Computed values

HSE06@PBE gives HfZrO4 [P-4m2] (-0.75% biaxial strain in the (001) plane) a theoretical E_gap of 6.34 eV.
As measured, CuBr (F-43m) has a volume of 23.09 Å³/atom (diffraction). DFT (LDA) gives γ-CuBr [F-43m] an average volume per atom of 21.3 Å³ per atom.
DFT-PBE predicts that Co₃Pd₂Ni₂ [R3m, no. 160] ((0001)-plane biaxial strain: +1.6%) has a lattice constant a of 2.658 Å, a c of 43.40 Å, a ρ of 9.517 g/cc, a mean distance to the closest neighbouring atom of 2.541 Å, a minimum distance from Pd to its nearest neighbors of 2.642 Å and a longest Pd–X distance (X = first-shell neighbor) of 2.660 Å.
Measurements on Si0.5Ge0.5 (alloy, amorphous) find an optical gap of 1.43 eV (film, hydrogenated a-Si,Ge:H, about 50 at.% Ge, magnetron sputtered, Tauc plot). GW (G₀W₀@PBE) predicts that 2H-Si₀.₅Ge₀.₅ has a theoretical E_gap of 0.88 eV.
DFT-PBEsol gives FeCo₂Ni₃ [C2/m, no. 12] an average volume per atom of 10.5 Å³ per atom.
DFT (r2SCAN) predicts that Cs₂MoZnF₆ [Fm-3m, no. 225] has a D(E) averaged from about 0.2 eV below to about 0.2 eV above E_F of 0.767 states/eV per atom, a spin polarization near the Fermi level of 99.98 % and a maximum site-projected spin moment of 1.125 μ_B.
DFT-PBE gives K5AgS3 [P-62m] (+0.5% biaxial strain in the (0001) plane) an average volume per atom of 33.9 Å³ per atom.
PET-OMat-S (machine-learned potential) gives Y₃Sc₄InN₈ [Pmmm, no. 47] an E_form of -1.55 eV/atom.